- Mo4Ir3Pt (space group Fmm2): SevenNet-l3i5 (machine-learned potential) average volume per atom 15.1 Å³/atom
- CdPbAsSb (space group Cc): rVV10 average volume per atom 35.1 Å³/atom
- Sc3Bi2Te (space group C2/m): BEEF-vdW average volume per atom 27.3 Å³/atom
- CaZrIr2 (space group P4/mmm), ε_biax = -4.5% in the (001) plane: HSE06 hybrid DFT average volume per atom 17.8 Å³/atom
- CuGaCl4 (space group I-4), ε_biax = +1% in the (001) plane: r2SCAN meta-GGA average volume per atom 25.5 Å³/atom; vs experimental value: unstrained CuGaCl4 (P-42c): volume 24.90 Å³/atom (288 K, diffraction)
- BBr3 (space group P6_3/m), at 1 GPa: PET-OMAD-S+D3(BJ) (machine-learned potential) average volume per atom 25.4 Å³/atom; vs experimental value: BBr3 (P63/m) at ambient pressure: volume 30.65 Å³/atom (diffraction)
- ZnV2O6 (space group Amm2), at 8 GPa: DFT (PBEsol) average volume per atom 13.4 Å³/atom; vs experimental value: ZnV2O6 (C2) at ambient pressure: volume 11.07 Å³/atom (diffraction)
- white tin (Sn): GFN1-xTB (tight binding) average volume per atom 22.2 Å³/atom; vs experimental value: volume 27.05 Å³/atom (diffraction)
- ordered Ge0.25Si0.75 (space group P2/m): optPBE-vdW average volume per atom 21.3 Å³/atom
- half-Heusler LiZnAs (space group F-43m): DFT-LDA average volume per atom 16.3 Å³/atom
- ordered Si0.5Ge0.25Sn0.25 (space group P3m1), at 1.5 GPa: OFR2 average volume per atom 23.3 Å³/atom
- Ti4AuGaC2 (space group P-6m2): BEEF-vdW average volume per atom 14.0 Å³/atom
- Hf2Ge (space group I4/mcm): PET-MAD-S 1.6 (machine-learned potential) average volume per atom 19.1 Å³/atom
- Sn3SSe2 (space group C2/m): r2SCAN meta-GGA average volume per atom 26.3 Å³/atom
- V4NiZn (space group P4/mmm): r2SCAN+rVV10 average volume per atom 12.7 Å³/atom
- CaAgCuSi2 (space group I-4m2), at 6 GPa: r2SCAN meta-GGA average volume per atom 16.6 Å³/atom